## HfTiN2 [P4/mmm]
r2SCAN+DMFT at 600 K with no U on the anions results
DMFT optical conductivity integrated up to 0.5 eV, normalized to the band-structure value: 89 %
visible light transmittance of a 10 nm metal film (DMFT): 67 %
share of incident solar energy absorbed by a flat surface in DMFT: 24 %
α(5000 nm) from DMFT: 73.6 per μm
DMFT reflectance at 5000 nm: 97 %
band gap in the paramagnetic state (DMFT optics): 0.0 eV

## YCuAsO [P4/nmm]
DFT (r2SCAN) results
reflectance contrast between polarisations at 555 nm: 17 points

## Sr7Ga4Al6Ge36 [P23]
DFT (r2SCAN) results
modulus of rigidity (G): 37 GPa
Young's modulus E: 92 GPa

## CuBe₃BS₅ [C222₁, No. 20], temperature: 300
DFT (r2SCAN) results
LTC in the direction of easiest heat flow at 300 K from the phonon Boltzmann equation at the r2SCAN level: 20.76 W m-1 K-1
isotope-pure κph at T = 300 K, averaged over directions (BTE, r2SCAN): 19.08 W m-1 K-1
fractional four-phonon contribution to the inverse lifetime of heat-carrying phonons at 300 K from Boltzmann transport theory at the r2SCAN level: 6.4 %
phonon MFP at 50% of cumulative κL at 300 K from the Boltzmann transport equation with r2SCAN: 239.4 nm
lattice contribution to the thermal conductivity along a at 300 K (Boltzmann transport, r2SCAN functional): 15.29 W m-1 K-1
b-axis lattice thermal conductivity at 300 K from the Boltzmann transport equation with r2SCAN: 20.09 W m-1 K-1

## Cs₃VTe₄ [Pnma, No. 62], temperature: 300
r2SCAN+rVV10 results
LTC in the direction of easiest heat flow at 300 K from the phonon Boltzmann equation at the r2SCAN level: 0.20 W m-1 K-1
isotope-pure κph at T = 300 K, averaged over directions (BTE, r2SCAN): 0.19 W m-1 K-1
fractional four-phonon contribution to the inverse lifetime of heat-carrying phonons at 300 K from Boltzmann transport theory at the r2SCAN level: 25.0 %
phonon MFP at 50% of cumulative κL at 300 K from the Boltzmann transport equation with r2SCAN: 2.2 nm
lattice contribution to the thermal conductivity along a at 300 K (Boltzmann transport, r2SCAN functional): 0.17 W m-1 K-1
b-axis lattice thermal conductivity at 300 K from the Boltzmann transport equation with r2SCAN: 0.20 W m-1 K-1

## AgMnVO₅ [Pbam, No. 55]
r2SCAN+U results
bulk elastic modulus: 142 GPa

## MgBe₂AlN₃ [R3m, No. 160]
hybrid DFT (HSE06) results
net spin moment: 0.00 μ_B/atom

## Mn₂Ni₈Ga₄AlSi [R3̄m, No. 166]
DFT (r2SCAN) results
average volume per atom: 11.8 Å^3/atom

## Nb₄SiC₃ MAX phase(101̄0)
DFT (r2SCAN) results
electron work function: 3.79 eV

## TiW₃Re₄ [Im3̄m, No. 229]
DFT (r2SCAN) results
average volume per atom: 15.2 Å^3/atom

## Rb₄Si₅O₁₂ [P4₂/n, No. 86]
DFT (r2SCAN) results
net spin moment: 0.00 μ_B/atom

## Ca₂BeH₂F₄ [I4̄2m, No. 121]
HSE06 with spin-orbit coupling where it matters, at 300 K results
HSE06 density-of-states hole mass mdh: 2.55 m_0

## Ta₂V₃Si(101̄2) [P6₃/mmc, No. 194]
DFT (r2SCAN) results
specific surface energy: 2.94 J/m2

## Ta2Ru4ZnSn [I41/amd]
hybrid DFT (HSE06) results
enthalpy of formation: -0.65 eV per atom

## Pt₂S₅ [Pmmm, No. 47]
r2SCAN+rVV10 results
modulus of rigidity (G): 19 GPa
Young's modulus E: 52 GPa

## PdSbAs [P2₁3, No. 198]
DFT (r2SCAN) results
modulus of rigidity (G): 48 GPa
Young's modulus E: 124 GPa

## LiZr₂RhIrCuSn₂ [P4̄m2, No. 115]
r2SCAN+rVV10 results
phonon MFP at 50% of cumulative κL at 300 K from the Boltzmann transport equation with r2SCAN: 9.1 nm
fractional four-phonon contribution to the inverse lifetime of heat-carrying phonons at 300 K from Boltzmann transport theory at the r2SCAN level: 24.7 %

## ScIn(OCN)₂(OH)₄ [P1, No. 1]
hybrid DFT (HSE06) results
remark: without LO-TO splitting
highest optical phonon frequency at Γ: 3824 cm⁻¹

## LiMg₄Cd₂Ga(321) [I4/mcm, No. 140]
DFT (r2SCAN) results
electron work function: 3.70 eV

## InS [P63/mmc]
hybrid DFT (HSE06) results
calculated minimum vertical gap between the valence and conduction bands: 1.76 eV
experiment: InS (Pnnm): smallest direct gap = 2.44 eV (single crystal, 300 K, optical measurements)

## LiBC (lithium borocarbide) [P6₃/mmc, No. 194]
DFT (r2SCAN) results
crystal density: 2.17 g/cm^3
E_hull (compound itself excluded from the hull): -87 meV atom⁻¹
crystal binding energy relative to isolated atoms: 5.58 eV per atom

## Ca₃YSi₄ [Pmm2, No. 25]
r2SCAN, with independent particles results
extinction coefficient k of the film at 365 nm: 2.28
n_film(365 nm): 2.97

## CuSbTeSe [Pnma, No. 62], temperature: 600, bands: hse06, carriers: electrons, doping: 19
phonons at Γ and the response to a field (r2SCAN+rVV10) results
total (electronic + ionic) dielectric constant passed to AMSET: 24.1
effective POP energy: 14 meV

## Cu₂Ge₃As₂Te₂ [Pc, No. 7]
r2SCAN+rVV10 results
calculated band gap Eg: 0.00 eV

## Li₃Ni₇TiO₁₁ [P1, No. 1]
DFT (r2SCAN) results
enthalpy of formation: -1.68 eV per atom

## NaV₂Co₂Sb₃ [P3m1, No. 156]
hybrid DFT (HSE06) results
calculated band gap Eg: 0.08 eV

## Bi2Ge4Se7 [Cm]
r2SCAN+D4 results
net spin moment: 0.00 μ_B/atom

## AgAu₂Ge₂Si₃P₆(110) [I4̄2m, No. 121]
DFT (r2SCAN) results
remark: may be polar
specific surface energy: 0.94 J/m2

## Al₂S₃ (aluminum sulfide) [R3̄c, No. 167]
hybrid DFT (HSE06) results
calculated minimum vertical gap between the valence and conduction bands: 3.72 eV
crystal density: 2.91 g/cm^3
experiment: density = 2.36 g/cm³ (γ); Al2S3 (α, P61): band gap = 4.1 eV (300 K)

## Ra₂PbTiO₆ [Amm2, No. 38]
DFT (r2SCAN) results
bulk elastic modulus: 107 GPa

## AlSi₄C₄N [Pmn2₁, No. 31]
Boltzmann equation in r2SCAN+rVV10 results
mean relative phonon linewidth at 300 K (BTE, r2SCAN): 0.14 %
average lattice thermal conductivity at 300 K from the Boltzmann transport equation with r2SCAN: 285.71 W m-1 K-1
orientationally averaged lattice contribution to the thermal conductivity for a crystallite size of 20 nm at 300 K (vdW-corrected r2SCAN): 30.29 W m-1 K-1

## LiBa₄Ge₂ON₅ [P1, No. 1]
r2SCAN with the gap of HSE06, with independent particles results
extinction coefficient k of the film at 193 nm: 1.13
n_film(193 nm): 2.20